Task: estimate the M06-SX result for Ca1 P2 Se3 Sr1 Te3 in P1.
Answer: calculated band gap 2.85 eV

Q: What does MACE-MPA-0 (machine-learned potential) give for Na1 O9 Pb3 Ta2 in P-3m1?
A: The average volume per atom is 14.5 Å3/atom.

Task: estimate the optB86b-vdW result for Si2 Sn1 in Fm-3m.
Answer: enthalpy of formation 0.74 eV atom⁻¹

Q: What does r2SCAN+SOC give for Ru3 V1 in Pm-3m?
A: The enthalpy of formation is -0.09 eV atom⁻¹.

Task: estimate the r2SCAN+SOC result for Sc3Zr3VBi2 in P-62m.
Answer: average volume per atom 22.8 Å3/atom

Task: estimate the PBEsol result for Fe2 Re1 Si3 in Cmmm (remark: without LO-TO splitting).
Answer: highest Γ-point phonon frequency 455 cm⁻¹

Task: estimate the HSE06 result for As2 In6 P1 Sb3 in Cm.
Answer: average volume per atom 31.2 Å3/atom

Experimentally, HgS (F-43m) has an optical gap of 0.54 eV (film, absorption edge from transmission and reflection).
Q: What does HSE06 give for β-HgS (-1.2% uniaxial strain along [111])?
A: The calculated direct band gap is 0.403 eV, the E_strain is 1.270 meV atom⁻¹ and the stress along the uniaxial loading direction (positive for tension) is -0.926 GPa.

Q: What does PBEsol+DMFT give for C8 Mo3 Si5 in P3m1?
A: The maximum PM-phase persistent d-shell moment is 0.150 μB, the largest instantaneous d-shell magnetic moment is 1.752 μB and the quasiparticle mass renormalisation is 1.116.

Q: What does SevenNet-l3i5 (machine-learned potential) give for Cd2SiO4 in Pbam?
A: The Hill-averaged shear modulus GH is 56.56 GPa, the Young's modulus (Voigt–Reuss–Hill average) is 153.1 GPa, the Poisson's ratio (Voigt–Reuss–Hill average) is 0.354, the longitudinal sound speed in the polycrystalline material is 6.124 km/s, the polycrystalline shear wave velocity is 2.914 km/s and the elastic Debye temperature θD is 435.1 K.

Q: What does r2SCAN give for UPdAs2 in P4/nmm (remark: doubtful)?
A: The compression modulus is 108 GPa.

Task: estimate the MACE-MPA-0 (machine-learned potential) result for Li2ScRuO6 in Fm-3m (remark: without LO-TO splitting).
Answer: highest Γ-point phonon frequency 838 cm⁻¹

Experiment gives unstrained FeSi (cubic FeSi (B20), P213) a smallest direct gap of 0.07 eV (single crystal, 7 K, spectroscopic ellipsometry).
Q: What does HSE06 give for naquite (FeSi) (+1.5% uniaxial strain along [110])?
A: The calculated direct band gap is 1.517 eV, the E_strain is 3.170 meV atom⁻¹ and the stress along the uniaxial loading direction (positive for tension) is 6.537 GPa.

Task: estimate the SevenNet-0 (machine-learned potential) result for CaAg2Si2 in I4/mmm.
Answer: average volume per atom 19.5 Å3/atom

Q: What does r2SCAN give for Ga1 In1 N2 in P3m1?
A: The Hill-averaged shear modulus GH is 73.34 GPa, the Young's modulus (Voigt–Reuss–Hill average) is 190.9 GPa, the C11 is 259.4 GPa, the C12 is 110.0 GPa and the C13 is 96.34 GPa.

Q: What does PBEsol+DMFT give for Nb1 O4 Ti1 in C2/m?
A: The maximum PM-phase persistent d-shell moment is 0.231 μB, the largest instantaneous d-shell magnetic moment is 1.396 μB and the quasiparticle mass renormalisation is 1.350.

Q: What does DD-r2SCANH give for B3 Ba1 Li1 N6 Pb3 in R-3m?
A: The calculated band gap is 1.29 eV.

When Ag1 Cl1 (Fm-3m) is measured, the bulk modulus is 44.1 GPa (298 K, adiabatic).
Q: What does MACE-MPA-0 (machine-learned potential) give for Ag1 Cl1 in R3m?
A: The compression modulus is 31 GPa.

Q: What does PBEsol give for Ag1 Cu1 Se4 Sn1 Zn1 in C2 (C2 order)?
A: The energy difference ΔE with respect to the I-4 ordered configuration is -1.756 meV atom⁻¹.

Task: estimate the PBEsol result for As2 Cu2 Lu1 in P-3m1.
Answer: average volume per atom 17.5 Å3/atom

Q: What does PBEsol give for MgIrLi2 in P4/mmm?
A: The average volume per atom is 14.7 Å3/atom.

Task: estimate the HSE06 result for Cd3 S2 Te3 Zn2 in Imm2.
Answer: calculated band gap 1.55 eV

Q: What does HSE06 give for Co2 Fe1 Ni2 Pt5 in P2/m?
A: The magnetic moment is 1.23 μ_B/atom.

Q: What does LDA give for Br6 Ca1 Cr1 in R-3?
A: The magnetic moment is 0.25 μ_B/atom.

Task: estimate the PBEsol result for Au1 Cs1 Te3 U1 in Cmcm (+1.2% biaxial strain in the (010) plane).
Answer: a 4.371 angstrom, length of lattice vector b 16.70 angstrom, lattice parameter c 11.28 angstrom, density ρ 7.673 g cm⁻³, avg. NN distance rNN 2.961 angstrom and min. Au–1NN distance 2.728 angstrom

Task: estimate the SevenNet-l3i5 (machine-learned potential) result for Li3AcBi2 in P-3m1.
Answer: compression modulus 36 GPa

Task: estimate the SCAN result for Ga1 Mn2 Ru1 in P4/mmm (at 2 GPa).
Answer: calculated band gap 0.00 eV

Task: estimate the PBEsol result for Nb1 Pt1 Se1 Sn2 Te7 in Pm (-2.25% uniaxial strain along [001]).
Answer: average volume per atom 27.8 Å3/atom

Task: estimate the r2SCAN-L result for Cu4 Sc1 Sn1 in F-43m.
Answer: density of electronic states g(E) within roughly 0.2 eV on either side of the Fermi level 0.702 states/eV per atom

Task: estimate the PBEsol+DMFT result for Ni3 Se4 in R-3m.
Answer: maximum PM-phase persistent d-shell moment 0.069 μB, largest instantaneous d-shell magnetic moment 1.085 μB and quasiparticle mass renormalisation 1.231

Task: estimate the r2SCAN result for Al3 Ga1 Mg2 Te8 in C2.
Answer: a 8.816 angstrom, length of lattice vector b 11.83 angstrom, lattice parameter c 8.820 angstrom, density ρ 4.405 g cm⁻³, avg. NN distance rNN 2.659 angstrom and β (conventional cell) 90.00 °

As measured, Te (P3221) at ambient pressure has a volume of 33.77 Å³/atom (diffraction).
Q: What does vdW-DF3-opt2 give for Te in Pm-3m (at 6 GPa)?
A: The average volume per atom is 29.4 Å3/atom.